First-principles data

Experiment gives YS (Fm-3m) a bulk modulus of 93 GPa (powder, high-pressure energy-dispersive XRD). With r2SCAN+rVV10, we obtain for rock-salt yttrium monosulfide (space group Fm-3m) a bulk modulus of 103 GPa. Calculations on Sm6Os5Be7 (space group P6_3/mcm) with r2SCAN yield a bulk modulus of 105 GPa. Calculations on Cs2HgSnS4 (space group C2/m) with r2SCAN+rVV10 yield a bulk modulus of 14 GPa. Calculations on CsTa8B2Te8 (space group P4/m) with r2SCAN yield a bulk modulus of 29 GPa. Calculations on Li7VAs4 (space group C2/c) with r2SCAN+rVV10 yield a bulk modulus of 41 GPa. Calculations on Sr15SnW8O40 (space group P1) with r2SCAN yield a bulk modulus of 85 GPa. Calculations on GeSiSe3 (space group P21/c) with r2SCAN+D4 yield a bulk modulus of 22 GPa. With r2SCAN, we obtain for Bi2P3N7 (space group P-42_1m) a bulk modulus of 139 GPa. Calculations on K2MnRhH6 (space group Fm-3m) with r2SCAN yield a bulk modulus of 47 GPa. With r2SCAN+rVV10, we obtain for BaZn2Sb2 (space group Pnma) a bulk modulus of 48 GPa. Calculations on ZnGa2SiN4 (space group Pmn2_1) with r2SCAN yield a bulk modulus of 206 GPa. Calculations on MgIn2 (space group I4_1/amd) (nonmagnetic calculation) with r2SCAN+rVV10 yield a bulk modulus of 48 GPa. Calculations on BaCuGa (space group I41md) with r2SCAN yield a bulk modulus of 42 GPa. With r2SCAN+D4, we obtain for LiUO2(AsO4)·4H2O (space group P4/n) a bulk modulus of 32 GPa. With r2SCAN, we obtain for Sr2LaV2O7 (space group Cmcm) a bulk modulus of 155 GPa. With r2SCAN, we obtain for Zr8ON8 (space group R3m) a bulk modulus of 224 GPa. Calculations on CaBeSi2S6 (space group P4/nbm) with r2SCAN+rVV10 yield a bulk modulus of 42 GPa. Calculations on ScTi3N4 (space group Cmmm) with r2SCAN yield a bulk modulus of 274 GPa. Calculations on cadmium metaarsenate (space group P321) with r2SCAN+rVV10 yield a bulk modulus of 189 GPa. With r2SCAN, we obtain for NaAg2CuHf2O6 (space group C2/m) a bulk modulus of 107 GPa. With r2SCAN, we obtain for MoIr5Pt3 (space group P4_2/mcm) a bulk modulus of 323 GPa. Calculations on KAl7Si2F30 (space group P-3) with r2SCAN yield a bulk modulus of 46 GPa. With LDA, we obtain for MoGeSi (space group Pnma) a bulk modulus of 207 GPa. With r2SCAN+rVV10, we obtain for In2Se (space group P63/mmc) a bulk modulus of 33 GPa. With r2SCAN+U, we obtain for K2Ni2Si2O7 (space group P6_3/mcm) a bulk modulus of 139 GPa. Calculations on Fe3Pd5 (space group Cmmm) with r2SCAN yield a bulk modulus of 180 GPa. With r2SCAN, we obtain for Ca6Nb21C26 (space group Fm-3m) a bulk modulus of 238 GPa. With r2SCAN+rVV10, we obtain for Cu2WSe4 (space group I-42m) a bulk modulus of 29 GPa. Calculations on Ni3Pt7B (space group Cmcm) with r2SCAN yield a bulk modulus of 223 GPa. Calculations on NbVC2 (space group P63/mmc) with r2SCAN yield a bulk modulus of 307 GPa. Calculations on Sr3As4Te4 (space group Pmn2_1) with r2SCAN+rVV10 yield a bulk modulus of 31 GPa. With r2SCAN, we obtain for LaYCo (space group Immm) a bulk modulus of 31 GPa.